DFT results

In experiments on Si (Ia-3), the volume is 18.26 Å³/atom (diffraction). PET-OMat-S (machine-learned potential) gives BC8 silicon a V/N of 18.4 Å³/atom. r²SCAN predicts that SrCd2N2 (P-3m1) has a V/N of 16.5 Å³/atom. PET-OMat-S (machine-learned potential) predicts that MgFeF6 (R-3) (+0.8% biaxial strain in the (0001) plane) (remark: without LO-TO splitting) has a top zone-centre optical mode of 527 cm-1. r²SCAN+D4 gives K2Na2MgZn3P4 (Fmm2) a direction-averaged optical dielectric constant of 7.038 and a long-wavelength refractive index n_∞ averaged over polarisation directions of 2.653. SevenNet-0 (machine-learned potential) predicts that Bi1 Cd2 O6 Y1 (R3) has a minimum optical phonon frequency ω_min at the Γ point (imaginary modes negative) of 79.20 cm-1. r²SCAN+rVV10 gives Ba1 I6 Sn2 (R-3m) a m_e* of 0.38 m0. rVV10 predicts that Al1 Ga1 S2 Se1 (Cm) ((100) biaxial strain, ε_∥ = +1%, ε_⊥ = 0) has a minimum optical phonon frequency ω_min at the Γ point (imaginary modes negative) of 87.59 cm-1. MACE-MPA-0+D3(BJ) (machine-learned potential) predicts that LuAuOS (Cmme) has a minimum optical phonon frequency ω_min at the Γ point (imaginary modes negative) of 31.96 cm-1. HSE06 predicts that Al3 In1 N5 Sc1 (R3m) (+1.2% uniaxial strain parallel to [0001]) has a computed bandgap energy of 2.63 eV. PBEsol gives N1 P1 Y10 (P2/m) (+2% equibiaxial strain in (001)) (remark: without LO-TO splitting) a top zone-centre optical mode of 379 cm-1. As measured, Ba2BiTaO6 (R-3) has a band gap of 3.2 eV (film, 40 nm, optical absorption). M05 predicts that monoclinic Ba2BiTaO6 has a computed direct band gap of 4.548 eV. PBEsol gives Al1 Se3 Te1 Tl1 Zn1 (P1) a V/N of 27.0 Å³/atom. HSE06 gives Al6 Y1 Zr2 (P6/mmm) a V/N of 18.7 Å³/atom. r²SCAN+rVV10 predicts that Al1 Co1 Cu1 Ir1 (F-43m) has a V/N of 12.5 Å³/atom. HISS predicts that Mg1 Pt5 (Cmmm) has a near-Fermi-level density of states (DOS, window half-width ≈ 0.2 eV) of 0.461 states/eV per atom. SevenNet-l3i5 (machine-learned potential) predicts that As1 Ba2 Mg4 P2 Sb1 (I4mm) has an enthalpy of formation of -0.84 eV atom⁻¹.